- trigonal ordered In0.5Al0.5N [P3m1]: PBEsol density 5.467 g/cm³, mean distance to the nearest neighbour 1.953 Å, lattice constant a 3.307 Å, lattice constant c 5.447 Å, mean distance from the Al site to its first shell of neighbours 1.866 Å
- tetragonal ordered Ga0.75Al0.25P [P-4m2]: PBEsol (remark: without LO-TO splitting) highest zone-center phonon 451 cm-1
- WSSe [P-3m1], -1.5% uniaxial strain along [11-20]: GFN1-xTB (tight binding) (remark: without LO-TO splitting) highest zone-center phonon 429 cm-1 [experimental value: WSSe (Janus 2H-type monolayer, P3m1): highest zone-centre phonon = 423 cm⁻¹ (monolayer, 10 K, Raman)]
- monoclinic CdSnSi2O6 [C2/c]: PBEsol formation energy -2.2 eV/atom
- hexagonal Mo4AlC3 [P63/mmc], +3% uniaxial deformation along [11-20], cell otherwise fixed: r2SCAN density of states within about 0.4 eV of the Fermi level 0.580 states/eV per atom, energy relative to the unstrained cell 10.64 meV/atom, uniaxial stress, positive in tension 9.065 GPa
- CdSiSbCl [P3m1]: rev-vdW-DF2 volume 29 Å³/atom
- Au2In3Sb [R3m], +1% biaxial strain in the (0001) plane: PBEsol density of states within about 0.2 eV of the Fermi level 0.369 states/eV per atom, mean in-plane stress, positive in tension 0.836 GPa
- Cd8S4Se3Te [Pm]: PBE volume 29 Å³/atom
- rhombohedral ordered Sn0.25Si0.25Ge0.5 [R3m], under biaxial strain of +1.6% in the (0001) plane: PBE lattice constant a 4.239 Å, lattice constant c 20.40 Å, density 4.582 g/cm³, mean distance to the nearest neighbour 2.505 Å, shortest distance from Si to its first shell of neighbours 2.417 Å, longest distance from Si to its first shell of neighbours 2.551 Å
- cubic Ba2YTaO6: PET-OMAD-S+D3(BJ) (machine-learned potential) volume 15 Å³/atom
- LiAg3O2 [R-3m]: PBE elastic constant C13 59.87 GPa, elastic constant C33 85.10 GPa, elastic constant C44 7.37 GPa
- orthorhombic Pt2Si [Pnma]: PBEsol formation energy -0.7 eV/atom [experimental value: Pt2Si (I4/mmm): formation enthalpy = -213 kJ/mol (298 K)]